First-principles data

WC predicts that BiNp (Fm-3m, No. 225) has a magnetization M of 1.99 μB/atom. PBE+U predicts that RbLi6VO6 (R-3m) has an enthalpy of formation of -2.19 eV/atom. MACE-MPA-0 (machine-learned potential) gives NbTaSc2O8 (Pnc2, No. 30) (pressure: 12 GPa) a volume per atom of 11.2 A^3/atom. r²SCAN-L gives PbH4 (C2/c, No. 15) (pressure: 2 GPa) an effective mass of electrons of 0.62 mₑ. PET-OMat-S (machine-learned potential) gives Ni2PdWGe2 (P4mm, No. 99) a volume per atom of 13.9 A^3/atom. HSE06+D3(BJ) gives KH2I (P21/m, No. 11) a theoretical smallest valence-to-conduction band gap at the same k-point of 5.463 eV. rMS-RPBEl gives Al5RuTi (P4/mmm, No. 123) (-3% biaxial strain parallel to (001), zero out-of-plane strain) a D(E) averaged from about 0.2 eV below to about 0.2 eV above EF of 0.362 states/eV per atom, an E(ε) − E(0) of 26.24 meV atom⁻¹ and a direction-averaged in-plane stress σip (positive for tension) of -9.027 GPa. DFT-PBEsol gives BaPbHf2O6 (Pmm2) (+6.75% shear strain between [001] and [010]) an effective mass of electrons of 0.96 mₑ. DFT-PBEsol predicts that GaCrF6 (R-3, No. 148) has a calculated density of 4.189 g/cm^3, an average nearest-neighbor distance ⟨dNN⟩ of 1.902 Å, a lattice parameter a of 4.956 Å and a lattice parameter c of 13.18 Å. DFT-PBEsol predicts that Mg2Ge2P3As (Pm, No. 6) (-2% [001] uniaxial strain) has an E(ε) − E(0) of 1.676 meV atom⁻¹ and a σ_uniaxial (tensile > 0) of -1.042 GPa. rev-vdW-DF2 gives Hf3SSe2Te3 (P3m1, No. 156) (-1.6% (0001) biaxial strain) a D(E) averaged from about 0.2 eV below to about 0.2 eV above EF of 0.259 states/eV per atom, an E(ε) − E(0) of 5.405 meV atom⁻¹ and a direction-averaged in-plane stress σip (positive for tension) of -2.037 GPa. TPSS predicts that Sr2Rh3Pt (R-3m) (at 2.5 GPa) has a theoretical band-gap energy of 0.00 eV. PET-OMAD-S (machine-learned potential) gives MgHg2S2Se (I4mm) an elastic modulus C44 of 24.04 GPa, a Poisson's ratio (Hill) of 0.315, a polycrystalline longitudinal elastic wave velocity vl of 3.686 km s⁻¹, an aggregate shear-wave velocity VS of 1.917 km s⁻¹ and a θD from the mean sound velocity of 233.3 K. DFT-r2SCAN gives Ni2SnSeS2 (C2/m, No. 12) a D(E) averaged from about 0.4 eV below to about 0.4 eV above EF of 0.505 states/eV per atom. MS-B86bl gives PbBPO5 (P3121) (at 6 GPa) a volume per atom of 11.6 A^3/atom. Measurements on PbBPO5 (P3121) at ambient pressure find a volume of 11.55 Å³/atom (diffraction). PET-OMAD-S (machine-learned potential) gives Cu2CaCs2S4 (C2/m, No. 12) a B0 of 33 GPa.